{"formula": "ordered MnSe0.5Te0.5", "sg": "#21", "case": "-1% [001] uniaxial strain", "xc": "DFT-PBEsol", "net magnetization [μB per atom]": 0.00}
{"formula": "NaCoGe2O6", "sg": "#21", "xc": "PBE+U", "lattice parameter a [angstrom]": 5.817, "b-axis length [angstrom]": 10.07, "c-axis lattice parameter [angstrom]": 5.623}
{"formula": "WZrS2Se2", "sg": "#6", "xc": "PBE+D3(BJ)", "cell volume per atom [Å^3/atom]": 20.5}
{"formula": "copper tin oxide CuSnO2", "sg": "#99", "xc": "PBE+D3(BJ)", "bulk modulus B [GPa]": 38}
{"formula": "chromium sulfide Cr2S3", "sg": "#148", "case": "fixed Cr2Se3 cell", "xc": "DFT-PBE", "max. atomic spin moment ms [μ_B]": 2.965, "experimental value": "unstrained Cr2S3 (hexagonal): ordered moment 2.1 μB (for Cr, neutron diffraction)"}
{"formula": "Li2CuClBr2", "sg": "#156", "xc": "DFT-PBE", "density ρ [g cm⁻³]": 3.781, "lattice parameter a [angstrom]": 3.864, "c-axis lattice parameter [angstrom]": 9.261, "average distance from the Li site to its 6 nearest neighbors [angstrom]": 2.744}
{"formula": "InGa3N4", "sg": "Amm2", "case": "-1% biaxial strain in the (010) plane", "xc": "DFT-PBE", "cell volume per atom [Å^3/atom]": 12.6}
{"formula": "InAl2AsSb2", "sg": "#8", "xc": "MACE-MPA-0 (machine-learned potential)", "min. optical phonon freq. at Γ (imag. as negative) [cm^-1]": 54.39}
{"formula": "ordered Hf0.5Zr0.25Ti0.25N", "sg": "#10", "xc": "LAK", "density of states within about 0.2 eV of the Fermi energy [states/eV per atom]": 0.383}
{"formula": "niobium nitride NbN", "sg": "#109", "xc": "MACE-MPA-0 (machine-learned potential)", "elastic constant C44 [GPa]": 157.8, "Poisson's ratio (Hill)": 0.302, "vL (polycrystal) [km/s]": 8.408, "polycrystalline transverse sound velocity [km/s]": 4.477, "elastic-constant Debye temperature TD [K]": 669.6, "experimental value": "NbN (hexagonal epsilon-NbN, P63/mmc): Poisson's ratio 0.272 (ceramic, 300 K, ultrasonic interferometry), longitudinal speed of sound 8.77 km/s (ceramic, 300 K, ultrasonic interferometry), transverse speed of sound 4.91 km/s (ceramic, 300 K, ultrasonic interferometry), Debye temperature 738 K (ceramic, 300 K, from elastic constants, ultrasonic interferometry)"}
{"formula": "Cd2HgS2Te", "sg": "#156", "xc": "DFT-PBEsol", "GH [GPa]": 14.70, "Hill Young's modulus EH [GPa]": 40.35, "elastic constant C11 [GPa]": 76.80, "elastic constant C12 [GPa]": 42.31, "elastic constant C13 [GPa]": 37.56, "elastic constant C33 [GPa]": 84.96}
{"formula": "hcp Cu", "sg": "P63/mmc", "xc": "DFT-PBEsol", "density ρ [g cm⁻³]": 9.217, "average nearest-neighbour interatomic distance [angstrom]": 2.520, "lattice parameter a [angstrom]": 2.520, "c-axis lattice parameter [angstrom]": 4.162, "average distance from the Cu site to its 12 nearest neighbors [angstrom]": 2.530, "experimental value": "Cu (cubic, Fm-3m): density 8.92 g/cm³ (293 K)"}
{"formula": "intermetallic Au4Ag5Sn3", "sg": "#156", "case": "(0001) plane strained biaxially by +1.2%", "xc": "DFT-PBEsol", "remark": "doubtful", "elastic strain energy [meV/atom]": 2.725}
{"formula": "PbMgSSe", "sg": "#25", "xc": "DFT-PBEsol", "density ρ [g cm⁻³]": 5.708, "average nearest-neighbour interatomic distance [angstrom]": 2.665, "lattice parameter a [angstrom]": 4.142, "b-axis length [angstrom]": 5.613, "c-axis lattice parameter [angstrom]": 4.286, "average distance from the Mg site to its 2 nearest neighbors [angstrom]": 2.496}
{"formula": "3C-SiC", "case": "(001) plane strained biaxially by -2%", "xc": "RPBE", "calculated Eg (direct) [eV]": 4.551, "experimental value": "unstrained SiC (cubic, F-43m): smallest direct gap 6.0 eV (300 K)"}
{"formula": "TiO2", "sg": "P3221", "xc": "DFT (LDA)", "cell volume per atom [Å^3/atom]": 19.3, "experimental value": "TiO2 (P42/mnm): volume 10.39 Å³/atom (300 K, diffraction)"}
{"formula": "vanadium niobium oxide VNbO4", "sg": "#65", "case": "(100) plane strained biaxially by +0.5%", "xc": "DFT-PBE", "maximum distance from Nb to its first-shell neighbors [angstrom]": 2.018, "ε⊥ (normal to the (100) plane) [%]": -0.171}
{"formula": "Ga3Se2S", "case": "sheet", "xc": "DFT-PBEsol", "VBM depth below vacuum [eV]": 5.95}
{"formula": "In4PSb3", "sg": "P-4m2", "xc": "PET-MAD-S 1.6 (machine-learned potential)", "bulk modulus B [GPa]": 48}
{"formula": "SnSi2O6", "sg": "#15", "xc": "DFT-PBE", "me* [m_e]": 0.49}
{"formula": "indium aluminum antimonide InAl2Sb3", "sg": "#156", "xc": "SevenNet-l3i5 (machine-learned potential)", "elastic constant C44 [GPa]": 13.03}
{"formula": "Sn3Cd3SeS2Te3", "sg": "#8", "xc": "rev-vdW-DF2", "calculated energy gap [eV]": 0.00}
{"formula": "CaTiO3", "sg": "R3m", "xc": "DFT-r2SCAN", "formation energy per atom [eV/atom]": -3.39, "experimental value": "CaTiO3 (Pnma): formation enthalpy -1660.6 kJ/mol (298 K)"}
{"formula": "SnGeGaSb3Te8", "sg": "#6", "xc": "DFT-PBE", "density of states within about 0.4 eV of the Fermi energy [states/eV per atom]": 0.389}